Computed values

Crystal  Symmetry  System  Method  Result  experiment
scheelite-type CaWO$_{4}$  -  -  G₀W₀@r²SCAN, before the exciton  theoretical E$_{g}$ (G0W0, no excitonic correction) 6.54 eV  -
La-Ir compound LaIr$_{3}$  R$\bar{3}$m  -  r2SCAN meta-GGA  theoretical band gap E$_{g}$ 0.0 eV  band gap = 0 eV (a metal, no gap)
ThTc  Cmcm  -  DFT (PBE)  calculated density 11.81 g/cm^3; atomisation energy per atom 6.63 eV/atom; Fermi-level density of states 1.72 per eV per atom  -
VSbO$_{5}$  C2/c  -  r²SCAN+rVV10  E$_{form}$ -2.0 eV/atom  -
B2CN2  R3m  interstitial H  r2SCAN meta-GGA  H binding energy (one added atom) -4.52 eV; effective volume of one added hydrogen atom 5.3 Å3; net spin moment change of the simulation cell after inserting one hydrogen atom 1 μ_B  -
Ag(100)|NiO|NiO at +2% strain  -  -  VASP (PBE+U)  Φ 3.54 eV; ordering energy (ΔE$_{ord}$) 38.2 meV; ideal work of separation 0.451 J/m2  -
CsPO$_{3}$  Pnma  -  r2SCAN meta-GGA  theoretical band gap E$_{g}$ 5.6 eV  -
Hf$_{2}$Ge$_{3}$Sb  Cmcm  -  r2SCAN meta-GGA  calculated density 10.05 g/cm^3; decomposition energy ΔE$_{d}$ (compound minus competing phases) -11 meV/atom; atomisation energy per atom 5.00 eV/atom; Fermi-level density of states 0.21 per eV per atom  -
thorium nickel antimonide ThNi$_{2}$Sb$_{2}$  P4/nmm  -  r2SCAN meta-GGA  V/N 20 Å3/atom  -
Ge in Si(001) (strain −1%, Δμ_Sb = −0.37 eV)  -  -  Ours   (r²SCAN)  surface energy (E$_{surf}$) 0.707 J/m2; distance to the nearest phase boundary 0.68 eV; energy change on segregation -0.0590 eV  -
CsBO$_{2}$  Cmc2$_{1}$  -  r²SCAN+rVV10  magnetic moment 0.0 μB per atom  -
Au  Fm-3m  (100) surface  r2SCAN meta-GGA  surface energy 1.1 J/m2  Au (Fm-3m): mean surface energy = 1.4 J/m² (solid-vapor)
ThTeF$_{2}$  Pmc2$_{1}$  -  r²SCAN+D4  V/N 23 Å3/atom  -
Ba$_{8}$Ge$_{8}$H$_{3}$(001) surface  Cmm2  -  r²SCAN+rVV10  surface energy 0.5 J/m2  -
CuAlS$_{2}$ (dopant: Be, doping density: 10^16.5/cm³, growth: 925 °C at anion share 1 and Cu share 1)  -  -  Ours   (r²SCAN)  acceptor ionization energy E$_{A}$ 0.215 eV; dopant chemical potential relative to saturation -1.13 eV  -
calcium lanthanum niobium oxide Ca$_{2}$LaNbO$_{6}$  R3  -  r2SCAN meta-GGA  theoretical minimum vertical gap between the valence and conduction bands 4.30 eV  -